Computed values

Within DFT-r2SCAN, NaDyPb₂ (#123) is found to have a ΔHf of -0.44 eV per atom.

Within r²SCAN+rVV10, LiAu3Te2 (R-3m) is found to have a ΔHf of -0.15 eV per atom.

Sn2PoTe (P4/mmm) was studied in DFT-r2SCAN, where its ΔHf equals -0.19 eV per atom.

Within DFT-r2SCAN, PdHgCd₂ (#225) is found to have a ΔHf of -0.17 eV per atom.

Within r²SCAN+rVV10, Ti₂O₃ (titanium(III) oxide) (#63) is found to have a ΔHf of -3.15 eV per atom. In the lab, Ti2O3 (β, R-3c) shows a formation enthalpy of -1520.9 kJ/mol (298 K).

NaSr₃TaO₆ (#167) was studied in DFT-r2SCAN, where its ΔHf equals -3.05 eV per atom.

Nd₂TiN₂S₂ (#42) was studied in DFT-r2SCAN, where its ΔHf equals -2.06 eV per atom.

Within DFT-PBE, B2 ZrPd is found to have a ΔHf of -0.59 eV per atom. When ZrPd (Cm) is measured, the formation enthalpy is -122.6 kJ/mol (high-temperature mixing calorimetry at 1400 K).